[PBEsol] RbTlPdF3Br (space group Pm): shear sound speed (polycrystalline) = 1.234 km/s, θD from elastic constants = 146.2 K
[LDA] Ir2PtNiAl2 (space group P4mm): electronic DOS in a window of about ±0.4 eV centered on the Fermi energy = 0.758 states/eV per atom
[r2SCAN+rVV10] Mg3GeS4 (space group I-42m): electron effective mass m* = 0.52 m_0
[r2SCAN] Ta6AgPd3 (space group Amm2), keeping the Ta6AgAu3 lattice: wavenumber of the lowest-lying optical phonon at the Brillouin zone centre (negative if imaginary) = 56.94 cm-1
[r2SCAN] ordered AgTe0.25S1.75 (space group P1): wavenumber of the lowest-lying optical phonon at the Brillouin zone centre (negative if imaginary) = 29.01 cm-1, average high-frequency dielectric constant = 7.261, orientationally averaged refractive index in the long-wavelength limit = 2.695
[GAM] Sc2AlN3 (space group I4/mmm), at p = 4.5 GPa: wavenumber of the lowest-lying optical phonon at the Brillouin zone centre (negative if imaginary) = 54.78 cm-1
[PBEsol] SiPtO4 (space group I41md): calculated bandgap = 1.14 eV
[PBEsol] half-Heusler NbFeSb, (001) in-plane biaxial strain of -2%: total energy per atom referenced to zero strain = 17.59 meV/atom, mean biaxial stress (tension positive) = -8.260 GPa
[OFR2] CaAg2 (space group Imma) (remark: doubtful: it includes the strain energy of another functional's geometry): formation energy = -0.26 eV atom⁻¹ [measured: formation enthalpy -72.31 kJ/mol (KHg2 type, solution calorimetry)]
[r2SCAN] Sc3Al (space group I4/mmm), keeping the Sc3Ga lattice: electronic DOS in a window of about ±0.2 eV centered on the Fermi energy = 0.834 states/eV per atom, mean Fermi velocity ⟨vF⟩ = 1.863 10⁵ m/s, unscreened plasma energy averaged over polarisation directions = 2.171 eV, ħω_p,ab = 2.252 eV, Drude plasma energy ħω_p along the c axis = 1.999 eV, direction-averaged ρλ = 30.58 10⁻¹⁶ Ω m²
[optPBE-vdW] Hf2S (space group P63/mmc), [11-20] axis strained uniaxially by +2.4% (remark: without LO-TO splitting): ω_max(Γ) = 303 cm-1
[PBEsol] LiSc2NbO6 (space group R3): second-order elastic constant C33 = 159.2 GPa, second-order elastic constant C44 = 55.60 GPa, Poisson's ratio from the Hill-averaged bulk and shear moduli = 0.264, isotropic aggregate VP = 6.830 km/s, shear sound speed (polycrystalline) = 3.866 km/s, θD from elastic constants = 569.0 K
[r2SCAN] MgZrZn2 (space group Fm-3m): electronic DOS in a window of about ±0.2 eV centered on the Fermi energy = 0.298 states/eV per atom, mean Fermi velocity ⟨vF⟩ = 5.880 10⁵ m/s, unscreened plasma energy averaged over polarisation directions = 4.252 eV, direction-averaged ρλ = 19.00 10⁻¹⁶ Ω m²
[r2SCAN] Li2CaSe2 (space group P-3m1): ρ = 3.327 g/cm3, mean nearest-neighbour distance = 2.658 Å, lattice parameter a = 4.204 Å, length of lattice vector c = 6.911 Å, mean bond length between the Ca site and its 6 nearest neighbours = 2.977 Å
[PBEsol] Hf2Nb3N4 (space group P-3m1): calculated bandgap = 0.00 eV
[LDA] stannite Cu2CdSiTe4 (space group I-42m): wavenumber of the lowest-lying optical phonon at the Brillouin zone centre (negative if imaginary) = 45.59 cm-1
[HSE06] InB4NAs4 (space group R3m), (10-10) in-plane biaxial strain of -2.4%: volume = 13.5 Å^3/atom
[PET-MAD-S 1.6 (machine-learned potential)] Ag2CaSnS4 (space group I-42m): wavenumber of the lowest-lying optical phonon at the Brillouin zone centre (negative if imaginary) = 24.71 cm-1
[r2SCAN] TiHfGaAl (space group Pmmm): wavenumber of the lowest-lying optical phonon at the Brillouin zone centre (negative if imaginary) = 139.1 cm-1
[WC] CsRbLiBi (space group P21/m) (remark: doubtful: it includes the strain energy of another functional's geometry): formation energy = -0.44 eV atom⁻¹
[optB88-vdW] wolframite-type ScTaO4, [100] axis strained uniaxially by -1%: calculated Eg (direct) = 4.161 eV
[SevenNet-0 (machine-learned potential)] fluorite-type PtGa2 (space group Fm-3m), [001] axis strained uniaxially by -1%: volume = 18.1 Å^3/atom [measured: unstrained PtGa2 (Fm-3m): volume 17.21 Å³/atom (diffraction)]
[SCAN+rVV10] CsH2I (space group Pmmn): electron effective mass m* = 1.15 m_0
[r2SCAN] CoRhAs2 (space group Pmn21): volume = 14.5 Å^3/atom